Simulation summary

HSE03 predicts that Li substituting for Co in a sheet of CoCl2 (14.3% Li) (remark: doubtful) has a theoretical widest band gap in the vicinity of the Fermi level of 3.183 eV.
hybrid DFT (HSE06) predicts that ordered Mg₀.₅Zn₀.₅Se (space group P3m1, no. 156) has a theoretical widest band gap in the vicinity of the Fermi level of 2.756 eV and a theoretical E_LUMO − E_HOMO of 2.756 eV.
SCAN gives GeSi₂O₆ (space group C2, no. 5) a theoretical widest band gap in the vicinity of the Fermi level of 5.160 eV and a theoretical E_LUMO − E_HOMO of 5.160 eV.
DFT (r2SCAN) predicts that an oxygen substitutional on nitrogen (site 3 of 4) in GaScY₆N₈ (space group C2/m, no. 12) (6.25% O doping) has a theoretical widest band gap in the vicinity of the Fermi level of 0.852 eV and a theoretical E_LUMO − E_HOMO of 0.000 eV.
DFT-PBEsol gives a gallium substitutional on tin (site 2 of 2) in ordered Sn₀.₇₅Ge₀.₂₅O₂ (space group P2/m, no. 10) (on 1 of 6 sublattice sites) a theoretical widest band gap in the vicinity of the Fermi level of 1.151 eV and a theoretical E_LUMO − E_HOMO of 0.000 eV.
rSCAN predicts that HfZr3O8 (space group P1) has a theoretical widest band gap in the vicinity of the Fermi level of 4.144 eV and a theoretical E_LUMO − E_HOMO of 4.144 eV.
hybrid DFT (HSE06) predicts that a sulfur substitutional on oxygen in a sheet of H₃OCl (on 1 of 4 sublattice sites) has a theoretical widest band gap in the vicinity of the Fermi level of 6.942 eV and a theoretical E_LUMO − E_HOMO of 6.942 eV.
hybrid DFT (HSE06) predicts that ZrSi₅N₈ (space group I4̄, no. 82) has a theoretical widest band gap in the vicinity of the Fermi level of 4.596 eV and a theoretical E_LUMO − E_HOMO of 4.596 eV.
DFT (r2SCAN) gives a neutral vacancy on the zinc sublattice (site 4 of 4) in Zn₂MgO₃ (space group P3m1, no. 156) (periodic cell with 36 atoms) (remark: doubtful: the moment doesn't fit the electron count, so bands are partly filled on this k-mesh) a theoretical widest band gap in the vicinity of the Fermi level of 1.733 eV and a theoretical E_LUMO − E_HOMO of 0.000 eV. As measured, Zn2MgO3 (alloy, P63mc) has a band gap of 3.99 eV (film, optical transmission).
hybrid DFT (HSE06) predicts that neutral antisite gallium on the aluminum sublattice (site 2 of 3) in ordered Al₁.₅Ga₀.₅O₃ (space group R3, no. 146) (periodic cell with 40 atoms) has a theoretical widest band gap in the vicinity of the Fermi level of 6.630 eV and a theoretical E_LUMO − E_HOMO of 6.630 eV. When Al1.5Ga0.5O3 (alloy, R-3c) is measured, the band gap is 7.88 eV (film, XPS energy-loss onset).
PBE+D3(BJ) predicts that GaIn₅Se₅S (space group P3m1, no. 156) has a theoretical widest band gap in the vicinity of the Fermi level of 0.320 eV and a theoretical E_LUMO − E_HOMO of 0.320 eV.
DFT-PBEsol gives a bromine substitutional on chlorine in TlCl (space group Cmcm, no. 63) (on 1 of 12 sublattice sites) a theoretical widest band gap in the vicinity of the Fermi level of 2.099 eV and a theoretical E_LUMO − E_HOMO of 2.099 eV. Experimentally, undoped TlCl (CsCl structure, Pm-3m) has a band gap of 3.25 eV (4.2 K, indirect, X6+ to R6-).
DFT (LDA) predicts that a magnesium substitutional on lithium (site 2 of 5) in CuLi₅Cl₆ (space group P3m1, no. 156) (on 1 of 15 sublattice sites) has a theoretical widest band gap in the vicinity of the Fermi level of 1.496 eV and a theoretical E_LUMO − E_HOMO of 0.000 eV.
hybrid DFT (HSE06) predicts that neutral antisite selenium on the molybdenum sublattice (next to 3 S and 3 Se) in ordered MoS₁.₅Se₀.₅ (space group P3m1, no. 156) (periodic cell with 24 atoms) has a theoretical widest band gap in the vicinity of the Fermi level of 0.587 eV and a theoretical E_LUMO − E_HOMO of 0.243 eV. When MoS1.5Se0.5 (alloy, P63/mmc) is measured, the optical gap is 1.79 eV (1 layer, photoluminescence).
HSEsol predicts that Al₂GaInO₆ (space group P3̄m1, no. 164) has a theoretical widest band gap in the vicinity of the Fermi level of 4.324 eV and a theoretical E_LUMO − E_HOMO of 4.324 eV.
HSE06@PBE gives a germanium substitutional on silicon in beta-Si₃N₄ (on 1 of 12 sublattice sites) a theoretical widest band gap in the vicinity of the Fermi level of 5.613 eV and a theoretical E_LUMO − E_HOMO of 5.613 eV. When undoped Si3N4 (amorphous) is measured, the band gap is 5.0 eV (approximate value).
DFT (LDA) predicts that HfSSe (space group P3̄m1, no. 164) has a theoretical widest band gap in the vicinity of the Fermi level of 0.580 eV and a theoretical E_LUMO − E_HOMO of 0.580 eV.
HSE06@PBE gives a selenium substitutional on sulfur in zinc-blende CaS (on 1 of 16 sublattice sites) a theoretical widest band gap in the vicinity of the Fermi level of 4.281 eV and a theoretical E_LUMO − E_HOMO of 4.281 eV. Experiment gives undoped CaS (Fm-3m) a band gap of 4.41 eV.
r2SCAN+rVV10 gives ordered WSe₀.₂₅Te₁.₇₅ (space group Cm, no. 8) a theoretical widest band gap in the vicinity of the Fermi level of 0.933 eV and a theoretical E_LUMO − E_HOMO of 0.933 eV.
PBE0@PBE gives a neutral O vacancy (site 4 of 4) in CdZnW2O8 (space group P2) (24-atom cell) a theoretical widest band gap in the vicinity of the Fermi level of 3.485 eV and a theoretical E_LUMO − E_HOMO of 3.485 eV.
DFT-PBE predicts that a neutral Zn vacancy (site 3 of 4) in CdZn4O5 (space group Cm) (30-atom cell) (remark: doubtful: the moment doesn't fit the electron count, so bands are partly filled on this k-mesh) has a theoretical widest band gap in the vicinity of the Fermi level of 0.219 eV and a theoretical E_LUMO − E_HOMO of 0.000 eV.
BLYP predicts that a neutral Ga vacancy (site 3 of 3) in In2Ga3AlP6 (space group P3m1) (36-atom cell) has a theoretical widest band gap in the vicinity of the Fermi level of 0.733 eV and a theoretical E_LUMO − E_HOMO of 0.000 eV.
DFT-PBEsol predicts that a neutral vacancy on the silicon sublattice in eulytine (Bi₄Si₃O₁₂) (periodic cell with 38 atoms) has a theoretical widest band gap in the vicinity of the Fermi level of 3.437 eV and a theoretical E_LUMO − E_HOMO of 0.000 eV. Measurements on undoped Bi4Si3O12 (I-43d) find an optical gap of 4.35 eV (single crystal, transmission cut-off wavelength).
HSE06@PBE predicts that SnC (space group P6₃mc, no. 186) has a theoretical widest band gap in the vicinity of the Fermi level of 1.429 eV and a theoretical E_LUMO − E_HOMO of 1.429 eV.